DFT results

Task: estimate the DFT-PBE result for SnSiGe2 [P-4m2, No. 115].
Answer: volume 25.9 Å³/atom

Q: What does DFT-PBE give for HfVO4 [I4_1md, No. 109]?
A: The volume is 11.4 Å³/atom.

Task: estimate the DFT-PBEsol result for Mg6SnSb [Amm2, No. 38].
Answer: formation energy -0.11 eV/atom

Q: What does hybrid DFT (HSE06) give for ScInN2 [R-3m, No. 166] (+2.4% equibiaxial strain in (0001))?
A: The calculated smallest direct gap is 3.303 eV.

Task: estimate the SevenNet-l3i5+D3(BJ) (machine-learned potential) result for In2SeS [P-6m2, No. 187].
Answer: formation energy -0.54 eV/atom

Measurements on unstrained SnS (Pnma) find a bulk modulus of 38.68 GPa (polycrystal, 97% dense, ultrasonic speeds).
Task: estimate the MACE-MPA-0 (machine-learned potential) result for SnS [Fm-3m, No. 225] (at the lattice parameters of SnSe).
Answer: bulk modulus 36 GPa

Q: What does DFT (LDA) give for WMo3Se8 [P-6m2, No. 187]?
A: The calculated band gap is 0.70 eV.

Task: estimate the rev-vdW-DF2 result for WReS4 [P-6m2, No. 187] (at a pressure of 3 GPa).
Answer: density of states within about 0.2 eV of the Fermi level 0.557 states/eV per atom and largest spin moment on one atom 0.000 μB

Task: estimate the DFT (r2SCAN) result for MnCoPd2 [Pmmm, No. 47] (+2.4% equibiaxial strain in (100)).
Answer: density of states within about 0.2 eV of the Fermi level 0.720 states/eV per atom, mean Fermi velocity 3.819 10⁵ m/s, spin polarisation near the Fermi level -62.21 % and largest spin moment on one atom 4.058 μB

Task: estimate the DFT-PBEsol result for AuCuIn [F-43m, No. 216].
Answer: volume 19.6 Å³/atom

Q: What does SevenNet-l3i5 (machine-learned potential) give for SrHfO3 [R3m, No. 160] (at a pressure of 10 GPa)?
A: The volume is 13.4 Å³/atom.

Task: estimate the HSEsol result for a two-dimensional crystal of NiSnO2Cl2 (uniaxial ε = -0.75% along the shortest lattice translation) (remark: doubtful).
Answer: ionization energy 5.66 eV

Task: estimate the PBE+D3(BJ) result for VMoSSeTe2 [P3m1, No. 156].
Answer: volume 20.9 Å³/atom

Task: estimate the MACE-MPA-0 (machine-learned potential) result for BaCoNiAs2 [I-4m2, No. 119].
Answer: volume 20.2 Å³/atom

Task: estimate the DFT-PBEsol result for Sn3C2Ge [P6_3mc, No. 186].
Answer: density 6.412 g/cm³, mean distance to the nearest neighbour 2.260 Å, lattice constant a 3.754 Å, lattice constant c 19.21 Å and mean distance from the Sn site to its first shell of neighbours 2.246 Å

Task: estimate the DFT-PBE result for GeSiS4 [I-4, No. 82] (+3% axial strain in the [001] direction).
Answer: lattice constant a 5.630 Å, lattice constant c 9.171 Å, density 2.616 g/cm³, mean distance to the nearest neighbour 2.172 Å, shortest distance from Si to its first shell of neighbours 2.153 Å and longest distance from Si to its first shell of neighbours 2.153 Å

Task: estimate the DFT-PBEsol result for Ag2In2GeS6 [Cc, No. 9] (shear strain of +2.25% between the [010] and [001] directions).
Answer: hole mass (harmonic mean over directions) 0.931 m_e, energy relative to the unstrained cell 0.715 meV/atom and shear stress 0.465 GPa

Q: What does DFT-PBEsol give for Fe2CoPt5 [P4/mmm, No. 123]?
A: The volume is 13.8 Å³/atom.

Q: What does DFT-PBE give for OsRuAs4 [P2/m, No. 10] (+1.5% axial strain along [001] at fixed cross-section)?
A: The energy relative to the unstrained cell is 4.391 meV/atom and the uniaxial stress, positive in tension is 5.508 GPa.

Task: estimate the DFT (r2SCAN) result for Ca3InNiO6 [R-3c].
Answer: largest spin moment on one atom 0.990 μB

Q: What does PET-OMAD-S (machine-learned potential) give for Zr3Ni3Sb4 [I-43d, No. 220] (at a pressure of 2.5 GPa)?
A: The lowest optical phonon at the zone centre (negative if imaginary) is 81.55 cm⁻¹.

Q: What does HSE06@PBE give for CaCdF4 [R-3m, No. 166] (+2.25% biaxial strain parallel to (10-10), zero out-of-plane strain)?
A: The calculated band gap is 6.04 eV.

In experiments on Te (trigonal, P3121) at ambient pressure, the band gap is 0.32 eV (quoted from earlier literature).
Task: estimate the DFT (r2SCAN) result for Te [Pbam, No. 55] (at a pressure of 4 GPa).
Answer: calculated band gap 0.00 eV

Q: What does MACE-MPA-0 (machine-learned potential) give for TiP [P-6m2]?
A: The volume is 15.5 Å³/atom.

Task: estimate the PET-OMat-S (machine-learned potential) result for ZrTi9Ge6 [Amm2, No. 38].
Answer: volume 16.6 Å³/atom

Task: estimate the DFT-PBE result for MgZnPI [P3m1, No. 156] (at a pressure of 2 GPa).
Answer: hole mass (harmonic mean over directions) 0.536 m_e

When MnS (α, Fm-3m) at ambient pressure is measured, the ordered moment is 5 μB (for Mn, 4.2 K).
Task: estimate the DFT (r2SCAN) result for MnS [P6_3/mmc, No. 194] (at a pressure of 20 GPa).
Answer: density of states within about 0.2 eV of the Fermi level 0.086 states/eV per atom and largest spin moment on one atom 3.392 μB

Q: What does DFT (r2SCAN) give for beta-TaNO?
A: The shortest distance from Ta to its first shell of neighbours is 2.012 Å and the longest distance from Ta to its first shell of neighbours is 2.166 Å.

Task: estimate the DFT-PBEsol result for CdAl2Se2Te2 [C2, No. 5].
Answer: hole mass (harmonic mean over directions) 0.311 m_e, shear modulus (Hill average) 18.38 GPa and Young's modulus (Hill average) 46.65 GPa

Q: What does HSE06@PBE give for Ba4InNbO8 [C2/m]?
A: The calculated band gap is 4.30 eV.

Task: estimate the PBE+D3(BJ) result for CdZnSn2O6 [R3, No. 146].
Answer: calculated smallest direct gap 1.326 eV

Q: What does PET-OMAD-S (machine-learned potential) give for antifluorite Mg2Sn [Fm-3m] (+1.5% shear strain between [001] and [110])?
A: The energy relative to the unstrained cell is 0.456 meV/atom and the shear stress is 0.376 GPa.